DFT results

Lu5Pb3 (P63/mcm), (11-22) facet
functional: r2SCAN
workfunction: 3.60 eV

GeHfTe4 (Cmc21)
functional: HSE06+D3
calculated bandgap energy: 0.59 eV
expt.: band gap 0.6 eV (UV-vis-NIR absorption)

AgNbNi4 (F-43m), spin-orbit: if heavy
functional: phonons alone in r2SCAN, at 300 K
phonon contribution to the electrical resistivity at 300 K at the r2SCAN level, with any spin-orbit coupling (SOC) correction included: 32.77 micro-ohm cm
electron λ_mfp (300 K, r2SCAN, any SOC correction applied): 8.3 nm

As4CdGa4S (R3m), temperature: 300
functional: r2SCAN
lattice contribution to the thermal conductivity at 300 K, maximized over direction (Boltzmann equation, r2SCAN functional): 19.33 W/m-K
mean κ_lat at 300 K with no phonon–isotope scattering (r2SCAN phonon BTE): 16.39 W/m-K
four-phonon scattering rate of heat-carrying phonons normalized to their total rate at 300 K (Boltzmann equation, r2SCAN functional): 12.7 %
phonon mean free path at 50% cumulative lattice thermal conductivity at 300 K (BTE, r2SCAN): 93.5 nm
lattice thermal conductivity κa at 300 K from r2SCAN BTE calculations: 19.33 W/m-K
b-axis κl at T = 300 K obtained by solving the BTE with the r²SCAN functional: 19.33 W/m-K

BaIrGa3 (Imma)
functional: r2SCAN
modulus of rigidity (G): 41 GPa
modulus of elasticity in tension: 106 GPa

Te5Tm2 (Cmcm)
functional: r2SCAN+rVV10
average volume per atom: 28.9 Å^3/atom

Al3CaNdO7 (Cmm2)
functional: r2SCAN
r²SCAN fraction of the positive part of CTE(300 K) compensated by modes with γi < 0: 2 %
mean linear thermal expansion coefficient at 300 K within the full quasi-harmonic approximation (r2SCAN): 7.8 ppm/K
mean linear CTE (300–1000 K) mismatch with 5 × 10⁻⁶/K (r2SCAN): 3.92 ppm/K

Bi2Nb2O9Sr (I4/mmm)
functional: r2SCAN
magnetic moment per atom: 0.00 Bohr magnetons per atom

KTe2Y (R-3m), temperature: 300, mass of: K, mass: 204.4
functional: Boltzmann equation in r2SCAN+rVV10, with K's mass set to 204.4
wave-like tunneling fraction of the lattice thermal conductivity at 300 K from the Boltzmann transport equation in r2SCAN with the mass of one element altered: 2.69 %
four-phonon contribution to the total scattering rate of heat-carrying phonons at 300 K with one element's mass modified (BTE, r2SCAN): 9.6 %
κ-weighted median phonon MFP at 300 K with mass substitution on one element (Boltzmann transport, r2SCAN meta-GGA): 17.6 nm
r2SCAN phonon thermal conductivity in the a direction at 300 K from Boltzmann transport theory with one element's mass artificially altered: 2.15 W/m-K
phonon thermal conductivity along the b axis at T = 300 K from r²SCAN Boltzmann transport calculations with the mass of one atomic species modified: 2.15 W/m-K
κL along c at 300 K (r2SCAN BTE, mass of one atomic species changed): 1.64 W/m-K

ErAs (Fm-3m)
functional: r2SCAN
remark: 4f moments left out
magnetic moment per atom: 0.00 Bohr magnetons per atom

Ag2GeSeTe2 (Cmc21), (201) facet
functional: r2SCAN+rVV10
remark: perhaps lowered by a distortion
surface formation energy: 0.35 J/m^2

Co5Fe3 (Cmmm)
functional: r2SCAN
bulk modulus: 200 GPa

SrAg2SiTe4 (I222)
functional: r2SCAN
E_f: -0.57 eV atom⁻¹

K3Nb8O21 (P63/mcm)
functional: r2SCAN
modulus of rigidity (G): 58 GPa
modulus of elasticity in tension: 149 GPa

Al3CuP2Se2 (P-4m2)
functional: TASK
calculated difference between the minimum direct gap and the fundamental gap with the TASK functional: 0.00 eV

Th2Tl3 (P4/m), (121) facet
functional: r2SCAN
workfunction: 3.60 eV